Calculated properties

Formula & Space group & System & Theory & Remark & Result & observed \\
\hline
Ag₂CdSiS₄ & Pc & - & DD-r²SCANH with spin-orbit coupling & - & calculated E_gap 2.99 eV & Ag2CdSiS4 (Pmn21): band gap = 2.56 eV (powder, diffuse reflectance) \\
elpasolite K₂NaScF₆ & Fm3̄m & - & DFT (r2SCAN) & - & calculated E_gap 7.91 eV & - \\
Li2ZnSnS4 & Pc & (10-2) surface & r²SCAN+rVV10 & - & specific surface energy 0.63 J m⁻² & - \\
OsGe (210) surface & P2₁3 & - & DFT (r2SCAN) & - & specific surface energy 1.80 J m⁻² & - \\
CaAuBi & P63mc & - & r²SCAN+rVV10 & - & density 9.60 g/cm^3; energy relative to competing phases 39 meV per atom; atomization energy per atom 3.59 eV/atom; DOS at EF 0.05 per eV per atom & - \\
CuZn₂AlTe₄ & I4̄2m & - & Boltzmann equation in r²SCAN+rVV10 & - & ratio of maximum to minimum directional lattice thermal conductivity at 300 K from the Boltzmann transport equation with the r2SCAN functional 1.03; minimum principal component of κph(300 K) from the BTE at the r²SCAN level 12.28 W/(m·K); mode-averaged phonon linewidth normalized by frequency at 300 K in r2SCAN with van der Waals corrections 1.0 %; BTE-calculated mean phonon thermal conductivity κph at 300 K using the r²SCAN functional 12.52 W/(m·K) & - \\
YGaTe₂ & R3̄m & - & hybrid DFT (HSE06) & - & calculated direct gap Eg^dir 1.32 eV & - \\
Ti3RhC2 & P63/mmc & (10-11) surface & DFT (r2SCAN) & - & specific surface energy 2.30 J m⁻² & - \\
Mn2FeB2 & P4/mbm & - & r²SCAN+DMFT at 600 K with a fixed double counting & - & sensitivity of the electrical resistivity to a factor-of-ten decrease in the assumed scattering rate 16 %; electronic contribution to the thermal conductivity of the paramagnetic phase at 600 K (DMFT) 16.0 W/(m·K) & - \\
Co₃In₂O₈ & C2/m & - & DFT (r2SCAN) & the magnetic order is undecided & maximum local magnetic moment 0.32 Bohr magnetons; magnetization 0.09 T; magnitude of the spin polarization at the Fermi level 100 %; energy gain of the FM state over the most stable alternative spin configuration 3 meV per magnetic atom & - \\
SmRhSn & P6̄2m & - & DFT (r2SCAN) & - & hyperbolic bandwidth 0.00 eV; chroma in the L*a*b* color space 5; CIELAB lightness 76; color coordinate a* -4; CIE b* 3; smallest principal plasma frequency ħω_p 2.73 eV & - \\
chalcopyrite In₀.₅Ga₀.₅P & I4̄2d & gap: HSE06, wavelength: 775, thickness: 500 & r²SCAN with independent particles and HSE06's gap, at 775 nm & - & index of refraction at λ = 775 nm (if hν is below the direct bandgap) 3.21; birefringence at 775 nm (if below the direct band gap) 0.018 & - \\
lanthanum oxytelluride & I4/mmm & - & DD-r²SCANH with spin-orbit coupling & - & offset of the lowest direct gap above the band gap computed with DD-r²SCANH 0.18 eV & - \\
PbB₂Se₄ & I422 & - & DFT (r2SCAN) & - & average electron effective mass 0.71 m0 & - \\
NaAlP₂S₆ & Fdd2 & - & DFT (r2SCAN) & - & ε∞ (r2SCAN) 4.25 & - \\
ordered InAs₀.₅P₀.₅ & P4̄m2 & - & hybrid DFT (HSE06) & - & calculated direct gap Eg^dir 0.83 eV; calculated Eg (with SOC) 0.74 eV; density 5.15 g/cm^3; energy relative to competing phases 7 meV per atom & - \\